PET-OMat-S (machine-learned potential) run on hexagonal scandium iron germanide (ScFeGe) (P-62m), (10-10) plane strained biaxially by +0.5% finished: atomic volume = 16.1 Å³ per atom
DFT-PBE run on BaNi2AsSb (I4mm) (remark: without LO-TO splitting) finished: ω_max(Γ) = 245 cm⁻¹
DFT-PBEsol run on cubic SnWNiBaO6 (F-43m) finished: largest local spin magnetic moment μ_spin = 1.585 μ_B
MS2 run on trigonal calcium magnesium antimonide (CaMg2Sb2) (P-3m1), (0001) plane strained biaxially by -0.75% finished: atomic volume = 28.1 Å³ per atom; vs measured: unstrained CaMg2Sb2 (P-3m1): volume 28.51 Å³/atom (diffraction)
MACE-MPA-0 (machine-learned potential) run on ScGaAl2P4 (P4/mmm), +3% biaxial strain in the (001) plane, other dimensions held finished: E_strain = 20.79 meV per atom, average in-plane stress (tensile positive) = 5.854 GPa
PET-OMat-S (machine-learned potential) run on orthorhombic Zr2Ba2Se3Te3 (Amm2) finished: minimum optical phonon frequency ω_min at the Γ point (imaginary modes negative) = -37.02 cm⁻¹
DFT-PBEsol run on NiCuAl (I-4m2) finished: calculated Eg = 0.00 eV
DFT (r2SCAN) run on Au (Fm-3m) finished: c44 = 26.17 GPa, Poisson's ratio from the Hill-averaged bulk and shear moduli = 0.443, speed of sound (longitudinal, polycrystalline) = 3.097 km/s, transverse elastic wave velocity in the polycrystal = 0.993 km/s, Debye temperature from elastic constants = 129.6 K; vs measured: C44 42 GPa (fcc), Poisson's ratio 0.42 (fcc), longitudinal speed of sound 3240 m/s (293 K, hard drawn), transverse speed of sound 1200 m/s (293 K, hard drawn), Debye temperature 170 K (3-layer polytype, calorimetric, Debye curve fitted where Cm = half of 3R)
DFT (r2SCAN) run on TiF3, sheet, +1% biaxial strain in its plane finished: magnetic moment = 0.25 μ_B/atom
DFT-PBEsol run on tetragonal Ta2Co intermetallic (I4/mcm) finished: density of states within about 0.2 eV of the Fermi energy = 0.877 states/eV per atom
LDA (VWN) run on InCl (I4/mmm) finished: calculated Eg = 1.49 eV
PET-OMat-S (machine-learned potential) run on cubic YH3, (001) plane strained biaxially by -1.2% finished: E_strain = 0.229 meV per atom, average in-plane stress (tensile positive) = -0.339 GPa